Computed values

| Formula | Space group | Case | measured | Method | Remark | Highest zone-center phonon [cm-1] |
|---|---|---|---|---|---|---|
| vacancy-ordered double perovskite Cs2SnCl6 | - | - | highest zone-centre phonon 308 cm⁻¹ (vacancy-ordered double perovskite, powder, Raman spectroscopy) | PBEsol | without LO-TO splitting | 292 |
| PtGe | P6_3/mmc, hexagonal | - | - | PET-MAD-S 1.6 (machine-learned potential) | without LO-TO splitting | 206 |
| beta-Sn | I41/amd | +1.5% biaxial strain in the (001) plane | unstrained Sn (beta-Sn, body-centred tetragonal, I41/amd): highest zone-centre phonon 125.1 cm⁻¹ (300 K, Raman scattering) | GFN1-xTB (tight binding) | without LO-TO splitting | 195 |
| 3C-SiC | - | +0.5% (001) biaxial strain | unstrained SiC (3C (zinc blende), F-43m): highest zone-centre phonon 797.5 cm⁻¹ (292 K, FTIR reflectance) | PBEsol | without LO-TO splitting | 783 |
| Ti2HfCN2 | I4/mmm | - | - | PBEsol | without LO-TO splitting | 652 |
| rock-salt RbI | Fm-3m | - | RbI (Fm-3m): highest zone-centre phonon 76 cm⁻¹ (film, far-infrared transmission) | PBE | without LO-TO splitting | 65 |
| AlBNSb | R3m, rhombohedral | - | - | PET-OMAD-S (machine-learned potential) | without LO-TO splitting | 838 |
| hexagonal Li3P | - | -2% (0001) biaxial strain | - | PBEsol+D3 | without LO-TO splitting | 540 |
| fluorite-type LaH2 | Fm-3m | +1% biaxial strain in the (001) plane, other dimensions held | - | PET-MAD-S 1.6 (machine-learned potential) | without LO-TO splitting | 936 |
| B3 ZnO | - | - | ZnO (P63mc): highest zone-centre phonon 552 cm⁻¹ (the silent B1 mode, at 10 K, by inelastic neutron scattering, on a single crystal) | PET-OMAD-S (machine-learned potential) | without LO-TO splitting | 380 |
| CoCuAl2 | Fm-3m | - | - | PBEsol | without LO-TO splitting | 331 |
| HgZnSeTe | R3m, rhombohedral | - | - | Stillinger-Weber (force field) | without LO-TO splitting | 306 |
| delafossite ScCuO2 | R-3m, rhombohedral | - | - | PBEsol | without LO-TO splitting | 696 |
| CaH2 | Fm-3m, cubic | - | - | PBEsol | without LO-TO splitting | 938 |
| TlCl | Fm-3m, cubic | - | TlCl (CsCl type, Pm-3m): zone-centre TO phonon 63.02 cm⁻¹ | PBEsol | without LO-TO splitting | 77 |
| C15 SrRh2 | - | - | - | PBEsol | without LO-TO splitting | 229 |
| Hf2TaNbC4 | P4/mmm, tetragonal | - | - | PBEsol | without LO-TO splitting | 663 |
| TiTaRu2 | P-6m2, hexagonal | - | - | PET-OMAD-S (machine-learned potential) | without LO-TO splitting | 248 |
| Ga3Sb2As | I-4m2, tetragonal | - | - | PBEsol | without LO-TO splitting | 237 |
| pyrite-type OsTe2 | - | - | - | PBEsol | without LO-TO splitting | 208 |
| AlN | F-43m, cubic | - | AlN (F-43m): highest zone-centre phonon 646 cm⁻¹ (film, infrared spectroscopic ellipsometry) | PBEsol | without LO-TO splitting | 652 |
| rock-salt TiC | Fm-3m, cubic | strained +3.38% in shear between [110] and [001] | - | MEAM (force field) | without LO-TO splitting | 697 |
| α-BeSO4 | - | - | - | PET-OMAD-S (machine-learned potential) | without LO-TO splitting | 1109 |
| rock-salt SrSe | Fm-3m, cubic | -2.4% (001) biaxial strain | unstrained SrSe (Fm-3m): zone-centre TO phonon 141 cm⁻¹ | PBEsol | without LO-TO splitting | 162 |